Calculated properties

We ran r²SCAN+U on Fe4F13 [C2, monoclinic] and found that its volume is 13 Å³ per atom. We ran r²SCAN on Cs6Tl2Pb7 [P1, triclinic] and found that its volume is 52 Å³ per atom. When CsCl-type CsBr is calculated with HSEsol, the volume is 38 Å³ per atom. When CsKSe [Pnma] is calculated with HSE, the volume is 39 Å³ per atom. When CsHgCl3 [P3121] is calculated with r²SCAN+rVV10, the volume is 31 Å³ per atom. In experiments on CsHgCl3 (P21/c), the volume is 31.11 Å³/atom (diffraction). When RbAuSe2 [P2/m] is calculated with r²SCAN+rVV10, the volume is 29 Å³ per atom. We ran GGA-PBE on BeHfO3 [R-3c, rhombohedral] and found that its volume is 11 Å³ per atom. We ran GGA-PBE on PbFCl-type LaOI [P4/nmm, tetragonal] and found that its volume is 30 Å³ per atom. As measured, LaOI (P4/nmm) has a volume of 26.12 Å³/atom (diffraction). We ran r²SCAN+rVV10 on DyBO3 [C2/c] and found that its volume is 11 Å³ per atom. When Al4GeO8 [C2/m] is calculated with HSE, the volume is 10 Å³ per atom. We ran r²SCAN+rVV10 on NbNiTe2 [Pmna, orthorhombic] and found that its volume is 23 Å³ per atom. When YCu3Te3 [R-3, rhombohedral] is calculated with r²SCAN, the volume is 24 Å³ per atom. When VNi8 [I4/mmm, tetragonal] is calculated with GGA-PBE, the volume is 11 Å³ per atom. When Ni2CuZn [I4/mmm, tetragonal] is calculated with r²SCAN+rVV10, the volume is 11 Å³ per atom. We ran r²SCAN+rVV10 on TaSiICl7 [Pm] and found that its volume is 28 Å³ per atom. When Sr2CuTaO6 [C2/m, monoclinic] is calculated with HSE, the volume is 12 Å³ per atom. We ran r²SCAN+U on Na3CrCl6 [P-31c, trigonal] and found that its volume is 24 Å³ per atom. We ran GGA-PBE on Ti2Nb [I4/mmm, tetragonal] and found that its volume is 17 Å³ per atom. We ran r²SCAN+D4 on LuAgTeSe [P212121, orthorhombic] and found that its volume is 26 Å³ per atom. We ran GGA-PBE on NaMnFeH7 [Imm2, orthorhombic] and found that its volume is 8 Å³ per atom. When Fe3MoO6 [P-1] is calculated with r²SCAN+U, the volume is 11 Å³ per atom. When Rb2KNiF6 [I4/mmm, tetragonal] is calculated with r²SCAN+U, the volume is 17 Å³ per atom. When GdWB3 [P21/m] is calculated with GGA-PBE, the volume is 12 Å³ per atom. When Cu2TcO3 [C2/m, monoclinic] is calculated with r²SCAN+rVV10, the volume is 12 Å³ per atom. We ran r²SCAN on TcF4 [I-42m] and found that its volume is 15 Å³ per atom. When AgMg2AlS4 [Pmn21, orthorhombic] is calculated with r²SCAN+rVV10, the volume is 22 Å³ per atom. We ran r²SCAN+U on CoSiO3 [C2/c] and found that its volume is 11 Å³ per atom. Experiment gives CoSiO3 (Pbca) a volume of 10.62 Å³/atom (diffraction). We ran r²SCAN+rVV10 on OsC3O3I3 [P-1, triclinic] and found that its volume is 24 Å³ per atom. We ran r²SCAN+rVV10 on CrTeBr [Pmmn, orthorhombic] and found that its volume is 26 Å³ per atom. We ran r²SCAN+rVV10 on NaNb3Se6 [P-62m] and found that its volume is 24 Å³ per atom. We ran r²SCAN on EuGaSn [P63/mmc] and found that its volume is 27 Å³ per atom. When it is measured, the volume is 26.69 Å³/atom (292 K, diffraction). When CsCrBr3 [C2/c] is calculated with r²SCAN+U, the volume is 33 Å³ per atom. Experimentally, CsCrBr3 (P63mc) has a volume of 32.44 Å³/atom (diffraction).